{"formula": "24R-SiC", "sg": "R3m", "case": "-1.5% biaxial strain in the (0001) plane", "xc": "DFT (PBEsol)", "hole mass (harmonic mean over directions) [m_e]": 0.728, "energy relative to the unstrained cell [meV/atom]": 9.024, "mean in-plane stress, positive in tension [GPa]": -9.496, "measured": "unstrained SiC (4H, P63mc): hole mass = 1 m_e (density-of-states)"}
{"formula": "Hg6 S2 Se3 Te1", "sg": "P3m1", "case": "+2% biaxial strain in the (0001) plane", "xc": "PET-OMAD-S+D3(BJ) (machine-learned potential)", "volume [Å³/atom]": 28}
{"formula": "Al1 O4 Ta1", "sg": "P-4m2", "xc": "PET-OMat-S (machine-learned potential)", "volume [Å³/atom]": 10, "measured": "Al1 O4 Ta1 (C2/m): volume = 11.73 Å³/atom (diffraction)"}
{"formula": "MgSn2O3", "sg": "P3m1", "xc": "DFT (PBEsol)", "volume [Å³/atom]": 16}
{"formula": "CdZn3", "sg": "Pmm2", "case": "+1.6% uniaxial strain along [010]", "xc": "DFT (PBEsol)", "remark": "doubtful: it relaxed to a cell whose proportions differ from the given one's by over 8%", "energy relative to the unstrained cell [meV/atom]": 0.295, "uniaxial stress, positive in tension [GPa]": 0.279}
{"formula": "N2 O1 Ti2", "sg": "Cmc21", "case": "-1% biaxial strain in the (100) plane", "xc": "r2SCAN meta-GGA", "remark": "doubtful", "hole mass (harmonic mean over directions) [m_e]": 2.091}
{"formula": "Ba2 O6 Sn1 Ti1", "sg": "P4/mmm", "case": "started as P4/mmm", "xc": "rigid-ion Morse (force field)", "volume [Å³/atom]": 13}
{"formula": "Pd2 Si4 Ti1 Zr1", "sg": "Pm", "case": "+2% biaxial strain in the (100) plane", "xc": "DFT-LDA", "calculated band gap [eV]": 0.0}
{"formula": "Nb1 O6 Sr2 Ti1", "sg": "P4/mmm", "case": "+1.5% shear strain between [110] and [001]", "xc": "SCAN", "density of states within about 0.2 eV of the Fermi level [states/eV per atom]": 0.214}
{"formula": "Nb3CrN4", "sg": "Imm2", "case": "-1.5% biaxial strain in the (010) plane", "xc": "RPBE", "density of states at the Fermi level [states/eV per atom]": 0.357}
{"formula": "O4 Pd1 Y2", "sg": "I4/mmm", "xc": "DFT-LDA", "remark": "doubtful: it includes the strain energy of another functional's geometry", "formation energy [eV/atom]": -3.1}
{"formula": "Pd1 Sb2", "sg": "C2/c", "xc": "optB88-vdW", "volume [Å³/atom]": 27, "measured": "Pd1 Sb2 (Pa-3): volume = 22.45 Å³/atom (diffraction)"}